Si(BO3)Cl (#2) was studied in vdW-DF-cx, where its volume equals 17 Å³ per atom. Li2CuBN2 (#136) was studied in r2SCAN meta-GGA, where its density equals 3.32 g/cm³, its energy above competing phases equals 141 meV/atom and its cohesive energy equals 4.46 eV/atom. the sodium nickel fluoride NaNiF3 (#161) was studied in r²SCAN+U, where its largest altermagnetic splitting equals 0.10 eV and its lead of the best altermagnetic order over the best other equals 13.9 meV per magnetic atom. Within r2SCAN meta-GGA, MnCoIr2 (P4/mmm) is found to have a largest atomic moment of 3.42 μB, a magnetisation of 0.09 T, a size of the spin polarisation at Fermi level of 49 % and a lead of parallel spins over the best other order of -119.5 meV per magnetic atom. Ba2Sr2NiO5 (R-3m) was studied in r²SCAN+U, where its density equals 5.87 g/cm³ and its energy above competing phases equals 166 meV/atom. Mn2HgPo4 (#227) was studied in r2SCAN meta-GGA, where its formation energy equals -0.2 eV per atom. Within DFT (PBE), CsB2F7 (#5) is found to have a volume of 19 Å³ per atom. Within r2SCAN meta-GGA, the sodium cobalt oxide Na7Co4O12 (#5) is found to have a density of 4.23 g/cm³, an energy above competing phases of 55 meV/atom, a cohesive energy of 4.01 eV/atom and a states at Fermi level of 0.11 per eV per atom. Within r2SCAN meta-GGA, cubic ZnZrF6 is found to have a bulk modulus of 91 GPa. Lu2CdSe4 (Fd-3m) (gap: HSE06, wavelength: 589, thickness: 500) was studied in r²SCAN+rVV10 with independent particles and HSE06's gap, where its electronic permittivity by independent particles equals 6.40. Within r²SCAN+rVV10, the rubidium silver uranium selenide RbAgUSe3 (#63) is found to have a volume of 28 Å³ per atom. Experimentally, RbAgUSe3 (Cmcm) has a volume of 28.27 Å³/atom (153 K, diffraction). Within constrained RPA (on PBEsol's bands without spin), ZrVF6 (Fm-3m) is found to have a repulsion U in the frontier d bands by constrained RPA of 4.5 eV, a Hund's coupling J in the frontier d bands by constrained RPA of 0.44 eV, a ratio U/W of the frontier d bands by constrained RPA of 9.55 and a ratio of the cost of moving an electron between two ions to its orbitals' spread by hopping of 10.65. Within HSE06 hybrid DFT, the cesium silver rhodium chloride Cs2AgRhCl6 (#123) is found to have a calculated band gap of 0.0 eV. the cesium tantalum vanadium bromide Cs2TaVBr6 (#164) was studied in r²SCAN+U, where its formation energy equals -1.4 eV per atom. Within r2SCAN meta-GGA, Cs13Fe2O5 (P2221) is found to have a calculated band gap of 0.0 eV. ordered Zr0.5Ti0.5Te2 (#10) was studied in r²SCAN+D4, where its magnetic moment equals 0.0 μB per atom. Within r²SCAN, on the structure from r²SCAN+rVV10, CsCuS (Cmcm) is found to have an electronic permittivity in r2SCAN of 4.02. Mg2Ni4GeO8 (#139) was studied in r²SCAN+U, where its largest atomic moment equals 1.66 μB, its magnetisation equals 0.00 T and its lead of parallel spins over the best other order equals -108 meV per magnetic atom. Within DFT (PBE), the terbium nickel germanide TbNiGe2 (#63) is found to have a density of 8.34 g/cm³, an energy above competing phases of -14 meV/atom and a states at Fermi level of 0.41 per eV per atom. SbO2F (Pnma) was studied in r²SCAN+rVV10, where its shear modulus equals 35.1 GPa and its Young's modulus equals 88.1 GPa. Within HSE06 hybrid DFT, In2Se2S (#160) is found to have a calculated band gap of 1.6 eV. the yttrium iron germanide YFeGe2 (#11) was studied in r2SCAN meta-GGA, where its largest atomic moment equals 1.77 μB, its magnetisation equals 0.00 T, its size of the spin polarisation at Fermi level equals 0.0 % and its lead of parallel spins over the best other order equals -68 meV per magnetic atom. the titanium molybdenum arsenide TiMoAs2 (#26) was studied in r2SCAN meta-GGA, where its formation energy equals -0.7 eV per atom. AlPO4 (#9) was studied in r2SCAN meta-GGA, where its magnetic moment equals 0.0 μB per atom. Within r2SCAN meta-GGA, the sodium cobalt iridium oxide Na2CoIrO4 (#74) is found to have a formation energy of -1.4 eV per atom. the calcium ytterbium beryllium silicide Ca2YbBe3Si3 (#187) was studied in r2SCAN meta-GGA, where its volume equals 19 Å³ per atom. Within r²SCAN+D4, the lutetium bismuth chloride LuBiCl6 (#11) is found to have a magnetic moment of 0.0 μB per atom. the nickel manganese oxide Ni5MnO6 (#164) was studied in r²SCAN+U, where its formation energy equals -1.4 eV per atom. the sodium titanium oxide Na2TiO3 (#36) was studied in an optimally tuned hybrid, where its calculated band gap equals 7.1 eV. IrSeI (#12) was studied in optB86b-vdW, where its formation energy equals -0.1 eV per atom. Rb4LiAlO4 (I222) was studied in r2SCAN meta-GGA, where its magnetic moment equals 0.0 μB per atom. Within r2SCAN meta-GGA, spinel MnCr2O4 is found to have a magnetic moment of 0.3 μB per atom. Experimentally, it has a net moment of 0.157 μB/atom (roughly, in a non-collinear spiral order, at 5 K, from magnetisation curves, on a powder).